Computed values

According to SCAN, GeSi3O8 [C2] (-1.2% biaxial strain in the (001) plane) has a volume of 14 Å^3/atom.
At the DFT-PBE level, Pb3HfZr2S9 [Cmmm] (lattice fixed to that of Pb3HfTi2S9) shows a computed band gap of 0.5 eV.
At the vdW-DF-cx level, LiCr3O8 [Pnnm] (+2% uniaxial strain along [001]) (remark: not the ground state) shows a largest atomic spin magnetic moment of 2.564 μ_B.
According to PET-OMat-S (machine-learned potential), cubic perovskite CsSnF3 has a volume of 22 Å^3/atom. As measured, CsSnF3 (P21/c) has a volume of 22.72 Å³/atom (296 K, diffraction).
At the DFT-r2SCAN level, TaVS5 [I4mm] (at 1.5 GPa) shows a DOS within ~0.2 eV of EF of 0.521 states/eV per atom.
At the DFT (LDA) level, SrCaSn2O6 [I-42m] shows a lattice parameter a of 5.541 Å, a c lattice constant of 8.118 Å, a mass per unit volume of 6.145 g/cm³ and a nearest-neighbor distance averaged over all atoms of 2.121 Å.
At the DFT-PBEsol level, MgGa2GeN4 [I-4] (+0.75% (001) biaxial strain) shows a lattice strain Δd/d0 of the (001) planes of -0.827 %.
At the PBE+D3(BJ) level, InSbSeTe2 [R3m] shows a formation energy per atom of -0.3 eV per atom.
According to DFT-r2SCAN, YPd2Si2 [I4/mmm] (lattice fixed to that of YNi2Si2) has a DOS within ~0.2 eV of EF of 0.398 states/eV per atom.
At the PBE+D3 level, InGa3Se3S [P3m1] shows an electron band mass of 0.12 m0.
According to HSE06@PBE, MgZn5S6 [P3m1] has a computed band gap of 3.6 eV.
According to DFT-HSE06, LiCrMn3O8 [P-1] has a total magnetic moment per atom of 0.0 Bohr magnetons per atom.
At the DFT-PBE level, θ-Al2O3 [C2/m] (+0.5% uniaxial strain along [010]) shows a wavenumber of the lowest-lying optical phonon at the Brillouin zone centre (negative if imaginary) of 190.7 1/cm.
At the DFT-r2SCAN level, Sc2O3 [R3m] shows a formation energy per atom of -3.7 eV per atom. In experiments on Sc2O3 (C-type (bcc), Ia-3), the formation enthalpy is -1909 kJ/mol (298.15 K).
At the DFT-r2SCAN level, corundum-type Cr2O3 (-1% (10-10) biaxial strain) shows a c lattice constant of 13.53 Å, a mass per unit volume of 5.268 g/cm³, a nearest-neighbor distance averaged over all atoms of 1.955 Å, a minimum first-shell distance around O of 1.953 Å, a largest O–ligand distance in the first coordination shell of 2.016 Å and a lattice strain Δd/d0 of the (10-10) planes of 0.971 %. In experiments on unstrained Cr2O3 (R-3c), a = 4.96, c = 13.584 Å. In experiments on unstrained Cr2O3 (hexagonal, R-3c), the density is 5.2 g/cm³.
At the vdW-DF-cx level, vacancy-ordered double perovskite Cs2SnCl6 [Fm-3m] (+1.2% (001) biaxial strain) (remark: doubtful) shows a hole effective mass mh* harmonically averaged over directions of 1.691 m0.
At the PET-OMat-S (machine-learned potential) level, B20 RuGe [P213] (-1.5% biaxial strain in the (001) plane) shows a strain energy of 4.148 meV/atom and a mean in-plane stress (negative in compression) of -3.037 GPa.
At the GW (G0W0 from PBE) level, ScGaO3 [R3c] shows a computed Eg^dir of 5.164 eV.
At the DFT-PBEsol level, GaAlN2 [R3m] shows a wavenumber of the lowest-lying optical phonon at the Brillouin zone centre (negative if imaginary) of 176.0 1/cm and an average electronic part of the relative permittivity of 5.183. When Al0.5Ga0.5N (alloy, P63mc) is measured, the electronic permittivity is 4.4 (film, in the basal plane, infrared ellipsometry).
At the DFT-PBE level, SiO2 [C2/c] shows a lattice parameter a of 8.955 Å, a b-axis lattice constant of 5.023 Å, a c lattice constant of 8.957 Å, a mass per unit volume of 2.132 g/cm³, a nearest-neighbor distance averaged over all atoms of 1.620 Å and a β (conventional cell) of 111.7 deg. Experimentally, SiO2 (amorphous, fused silica) has a density of 2.21 g/cm³ (298 K).
At the DFT (LDA) level, MoV3Se8 [C2/m] shows a total magnetic moment per atom of 0.2 Bohr magnetons per atom.
According to PW91, Ba3ZrTi2O9 [Cmmm] (remark: doubtful) has a hole effective mass mh* harmonically averaged over directions of 1.317 m0.
According to DFT-PBEsol, Hf3TaTi2N6 [C2/m] (-3% (001) biaxial strain) has a volume of 10 Å^3/atom.
At the DFT-PBE level, Cu3Au-type ScIr3 (lattice fixed to that of ScPt3) shows a wavenumber of the lowest-lying optical phonon at the Brillouin zone centre (negative if imaginary) of 97.34 1/cm.